Computed values

1. Sn2SiGeO8 in Pmmm, -0.5% uniaxial strain along [100]: rigid-ion Morse (force field) cell volume per atom 10.4 Å^3/atom
2. Mg3F2Br4 in I4/mmm: LDA ΔEf -2.19 eV/atom
3. scheelite strontium tungstate: optB88-vdW (remark: doubtful) electron band mass 2.98 mₑ
4. HfMn4Al8 in I4/mmm: MACE-MPA-0 (machine-learned potential) ΔEf -0.35 eV/atom
5. lanthanum scandate (LaScO3) in P3m1: r2SCAN+rVV10 calculated band gap Eg 3.98 eV; vs experiment: LaScO3 (Pnma): band gap = 6.0 eV (onset of optical conductivity)
6. alpha-ditungsten carbide in P-3m1: PBEsol N(E) within ~0.2 eV of EF 0.466 states/eV per atom, mean Fermi velocity ⟨vF⟩ 6.903 10⁵ m/s, total-energy difference E − E_P-31m 58.84 meV/atom
7. RhIr2 in P-3m1: r2SCAN N(E) within ~0.2 eV of EF 0.999 states/eV per atom, mean Fermi velocity ⟨vF⟩ 6.260 10⁵ m/s
8. Zn5SSe4 in I-4m2: WC electron band mass 0.11 mₑ
9. Hg4S2SeTe in P3m1, P3m1 order with 10% unlike pairs: PBE energy measured from that of the P3m1 ordering with an unlike-pair fraction of 20% 0.113 meV/atom
10. ordered Hf0.5Zr0.5NbO4 in P2/m: PBE N(E) within ~0.4 eV of EF 0.639 states/eV per atom
11. PbCd2SeTe2 in Imm2: SevenNet-0 (machine-learned potential) Hill shear modulus 6.30 GPa, E_VRH 17.76 GPa, Poisson's ratio (Hill) 0.410, aggregate compressional wave velocity VP 2.705 km s⁻¹, polycrystalline transverse sound velocity 1.056 km s⁻¹, elastic-constant Debye temperature TD 106.4 K
12. Li2GeTeO6 in R3: PBE ΔEf -1.53 eV/atom
13. Hg4Cr2As3I3 in Pm, -0.75% biaxial strain in the (100) plane: PBEsol unit cell dimension a 7.671 Å, lattice parameter b 4.484 Å, lattice parameter c 10.44 Å, calculated density 6.992 g/cc, mean NN distance 2.569 Å, shortest Hg nearest-neighbour distance 2.511 Å
14. ordered AlP0.5As0.5 in P3m1, -3% uniaxial strain along [0001]: PBEsol cell volume per atom 21.3 Å^3/atom
15. Ga4Al2PAs5 in Cm: PBE0@PBE calculated band gap Eg 2.43 eV
16. ordered InP0.5Sb0.5 in P3m1: PBE ΔEf -0.12 eV/atom
17. SrAl2TiO6 in Imm2: PBE unit cell dimension a 5.435 Å, lattice parameter b 7.486 Å, lattice parameter c 5.149 Å, calculated density 4.525 g/cc, mean NN distance 1.929 Å
18. Hf6AlC7 in R-3m: PBE calculated density 11.48 g/cc, mean NN distance 2.293 Å, unit cell dimension a 3.273 Å, lattice parameter c 55.31 Å, ⟨dNN⟩ (Al site, 6-fold coordination) 2.245 Å
19. ZrPtSi2 in Pmn21, +3% biaxial strain in the (001) plane, other dimensions held: PBEsol mean NN distance 2.617 Å, shortest Zr nearest-neighbour distance 2.767 Å, distance from Zr to its farthest first-shell neighbor 3.607 Å
20. ZrPtSi in Pnma, +0.75% biaxial strain in the (001) plane: PBEsol distance from Si to its farthest first-shell neighbor 2.840 Å, (001) out-of-plane strain -0.516 %
21. ordered MoSe0.5Te1.5, freestanding sheet, +1% uniaxial strain along a shortest lattice vector: PBEsol (remark: doubtful) VBM depth below vacuum 5.15 eV
22. WMo2N3 in P-6m2: RPBE (remark: doubtful: it includes the strain energy of another functional's geometry) ΔEf -0.15 eV/atom
23. CsBa2AsBr2 in P-6m2: PBEsol C33 42.24 GPa, C44 11.97 GPa
24. zirconium trialuminide (ZrAl3) in Pm-3m, on the lattice of RhAl3: PBE (remark: without LO-TO splitting) ω_max(Γ) 421 cm^-1
25. SnZnO2 in P4mm: r2SCAN (remark: doubtful: it includes the strain energy of another functional's geometry) ΔEf -1.24 eV/atom
26. CaNd2FeO6 in R-3: PBEsol cell volume per atom 12.4 Å^3/atom
27. In3GaP4 in Pmm2, on the lattice of In3GaAs4: HSE06 calculated minimum direct band gap 0.977 eV; vs experiment: In0.75Ga0.25P (P63mc): band gap = 1.6 eV (nanostructure, 10 K, photoluminescence assigned to band-to-band emission)
28. WReSe2Te2 in P-6m2: PBE (remark: doubtful: it includes the strain energy of another functional's geometry) ΔEf -0.02 eV/atom
29. PbO in P4/nmm: rVV10 compression modulus 32 GPa; vs experiment: bulk modulus = 23.1 GPa (powder, high-pressure X-ray diffraction)
30. Pb3LaTa3O12 in R3m: WC (remark: doubtful: it includes the strain energy of another functional's geometry) ΔEf -2.45 eV/atom
31. ordered W0.5Mo0.5Se2, freestanding sheet: GLLB-SC directional harmonic mean hole mass ⟨1/mh*⟩⁻¹ 0.519 mₑ
32. ZrTiO4 in Cm, +3% biaxial strain in the (001) plane: rigid-ion Morse (force field) (remark: doubtful) strain energy Es 23.39 meV/atom, mean in-plane stress σ∥ (positive = tensile) 8.428 GPa